Simulation summary

[vdW-DF3-opt2] Pt6GaGe in I-42m: density of states within about 0.2 eV of the Fermi energy = 0.556 states/eV per atom
[hybrid DFT (HSE06)] RhZn2Ga in P4/mmm (remark: doubtful: it includes the strain energy of another functional's geometry): formation energy = -0.4 eV per atom
[r2SCAN+rVV10] NbTaCo in Imma, on the lattice of NbTaV: total magnetic moment per atom = 0.5 Bohr magnetons per atom
[DFT (r2SCAN)] ZnSnP2 in P-4m2 (remark: doubtful): static ε_r = 13; vs experiment: ZnSnP2 (sphalerite, F-43m): static permittivity = 10.8
[optB88-vdW] hcp Ir in P6_3/mmc, +3.6% biaxial strain in the (11-20) plane: volume = 15 A^3/atom; vs experiment: unstrained Ir (Fm-3m): volume = 14.15 Å³/atom (diffraction)
[MACE-MPA-0 (machine-learned potential)] Ta4Ge3P in C2 (remark: doubtful: the cell and its end members may not have kept one structure): E_mix (ref. TaGe and TaP, both I41md) = 22.56 meV atom⁻¹
[DFT (PBEsol)] MoP in P-6m2, -3% biaxial strain in the (11-20) plane (remark: without LO-TO splitting): ω_max(Γ) = 436 cm⁻¹; vs experiment: unstrained MoP (P-6m2): highest zone-centre phonon = 409 cm⁻¹ (single crystal, Raman at room temperature)
[DFT (PBEsol)] Hf2CCd in R3m, on the lattice of Hf2CSn: bulk resistivity × MFP, basal plane = 12.51 10⁻¹⁶ Ω m², c-axis resistivity–mean free path product = 22.85 10⁻¹⁶ Ω m²
[DFT (r2SCAN)] In3BN4 in P-43m (remark: without LO-TO splitting): ω_max(Γ) = 689 cm⁻¹
[AM05] Pd3RuSi8 in Pm-3m: formation energy = -0.4 eV per atom
[HISS+SOC] bromellite (BeO): calculated smallest valence-to-conduction band gap at the same k-point = 10.99 eV; vs experiment: band gap = 10.6 eV (wurtzite)
[AM05] CaLaAuZn in F-43m: density of states within about 0.2 eV of the Fermi energy = 0.655 states/eV per atom, ⟨v_F⟩ = 4.263 10⁵ m/s